Simulation summary

DFT (LDA) gives a (010)-oriented surface of N2TaW in Cmc21 (film thickness 8.7 Å) a vacuum work function of 4.42 eV.
r2SCAN+D3(BJ) predicts that As substituting for Se (site 6 of 7) in Hf4Se7Te in P3m1 (1 in 21) has a unit cell dimension a of 3.772 Å, a lattice parameter c of 24.96 Å, an average bond length at the dopant site (3 nearest neighbors) of 2.640 Å and a change in average atomic volume of -0.978 %.
DFT-r2SCAN gives a Cu_{Mg} center in BMgRh3 in C2 (1 out of 6) a density of electronic states g(E) within roughly 0.4 eV on either side of the Fermi level of 0.645 states/eV per atom.
DFT-PBEsol gives As2AuCs5 in R-3m a CBM effective mass of 0.45 m₀.
optB88-vdW gives a Pt_{Ti} center in hexagonal titanium diboride (1 out of 8) a density of electronic states g(E) within roughly 0.4 eV on either side of the Fermi level of 0.207 states/eV per atom.
mBEEF predicts that NbPt9Zn2 in P4/mmm has a density of electronic states g(E) within roughly 0.4 eV on either side of the Fermi level of 0.566 states/eV per atom.
DFT (LDA) gives Te substituting for Br in Y2O2BrI in P4mm (1 in 4) (remark: doubtful: differences from other cells or methods may come from unequal k-meshes, smearings or other settings) a highest spin moment of any atom of 0.360 μB.
DFT-HSE06 predicts that a Ba_{i}× center in BaNb2O6 (barium metaniobate) in C2/m (periodic cell with 27 atoms) has a computed widest DOS gap near the Fermi level EF of 2.807 eV and a computed energy separation between the highest filled and lowest empty states of 1.588 eV. When undoped BaNb2O6 (C2221) is measured, the band gap is 3.84 eV (powder, diffuse reflectance).
DFT-PBEsol gives Hf3Mn2Pd in P4/mmm a volume of 16.0 Å^3/atom.
DFT-r2SCAN gives BaSn2O3 in C2/c a heat of formation of -1.97 eV atom⁻¹.
DFT-PBEsol gives a Li_{Ag} center (next to 12 Ag) in Ag5Zr in C2/m (1 out of 30) a density of electronic states g(E) within roughly 0.4 eV on either side of the Fermi level of 0.441 states/eV per atom.
PET-MAD-S 1.6+D3(BJ) (machine-learned potential) predicts that GaVO4 in C2/m (remark: without LO-TO splitting) has a maximum zone-center phonon frequency (no LO-TO splitting) of 938 1/cm.
PET-OMAD-S (machine-learned potential) predicts that In2GaSb3 in C2/m has a volume of 25.9 Å^3/atom.
DFT-r2SCAN gives AgInS2O8 in C2/m a GH of 22.18 GPa, a Young's modulus E in the Hill approximation of 56.96 GPa, a Poisson's ratio (Hill) of 0.284, a polycrystalline P-wave velocity of 4.155 km/s, a polycrystalline transverse sound velocity of 2.283 km/s and a Debye temperature ΘD from the average sound velocity of 318.3 K.
r2SCAN+D3(BJ) predicts that a H_{i}× center in CdCsN3O6 in R3 (33 atoms per supercell, pure elements as reference) has an E_f of 0.64 eV.
DFT-PBEsol gives YbZn2As2 in P-3m1 a volume of 19.8 Å^3/atom.
PET-OMAD-S (machine-learned potential) predicts that a Ge_{i}× center in Ge2La3Pt4 in C2/m (27 atoms per supercell, pure elements as reference) has an E_f of 0.67 eV.
PBE0 predicts that Ge7Se8Sn in Cm (remark: doubtful: it includes the strain energy of another functional's geometry) has an enthalpy of mixing ΔH_mix from the Pnma end members SnSe and GeSe of 0.835 meV per atom.
DFT (LDA) predicts that ZrReS4 in C2/m has a density of electronic states g(E) within roughly 0.4 eV on either side of the Fermi level of 0.443 states/eV per atom.
DFT-HSE06 predicts that TaRh in Pmma has a density of electronic states g(E) within roughly 0.4 eV on either side of the Fermi level of 0.644 states/eV per atom.
DFT-HSE06 gives a V_{Ge}× center in Co3Ga2Ge in Cmmm (periodic cell with 24 atoms) a density of electronic states g(E) within roughly 0.4 eV on either side of the Fermi level of 0.333 states/eV per atom, a spin polarisation of the electronic states near the Fermi level of -27.96 % and a highest spin moment of any atom of 1.266 μB.
DFT-PBEsol gives Rb2LiHgF6 in Fm-3m a volume of 15.2 Å^3/atom.
MEAM (force field) gives Ti6Co7 in R-3m an elastic constant C44 of 66.44 GPa, a Poisson's ratio (Hill) of 0.289, a polycrystalline P-wave velocity of 6.408 km/s, a polycrystalline transverse sound velocity of 3.490 km/s and a Debye temperature ΘD from the average sound velocity of 494.5 K.
PBEsol+D3(BJ) predicts that a sheet of Mg2Al2Se3Te2 in P-3m1 (1 layer) has an orientationally averaged effective hole mass (harmonic average) of 0.466 m₀.
DFT-HSE06 gives Cu3SbTe4 in I-42m (remark: doubtful: it includes the strain energy of another functional's geometry) a heat of formation of -0.16 eV atom⁻¹.
SevenNet-0 (machine-learned potential) gives Mg3NiPd2Ga3 in P-62m a heat of formation of -0.55 eV atom⁻¹.
DFT-r2SCAN predicts that Co2Rh6Ru in Immm has a density of electronic states g(E) within roughly 0.4 eV on either side of the Fermi level of 1.304 states/eV per atom, a spin polarisation of the electronic states near the Fermi level of 6.74 % and a highest spin moment of any atom of 1.870 μB.
DFT-r2SCAN predicts that the (110) surface of MgSiO3 post-perovskite in Cmcm (5.2 Å film) has a surface energy of 1.09 J/m2.
DFT-PBEsol predicts that the (100) surface of MoCoNi2Si5 in I-4m2 (7.5 Å film) has a vacuum work function of 4.61 eV.
DFT-PBEsol predicts that a N_{O} center in In3O2Sc9 in P-3m1 (1 out of 4) has a density of electronic states g(E) within roughly 0.4 eV on either side of the Fermi level of 0.858 states/eV per atom.
DFT-PBEsol predicts that a V_{As}× center in AsCuIn2Te2 in I-4m2 (30 atoms per supercell, pure elements as reference) has an E_f of 2.08 eV.
WC predicts that a Li_{Au} center in AlAu2Zr3 in Fd-3m (1 out of 8) (remark: doubtful: the moment doesn't fit the electron count, so bands are partly filled on this k-mesh) has a computed energy separation between the highest filled and lowest empty states of 0.000 eV.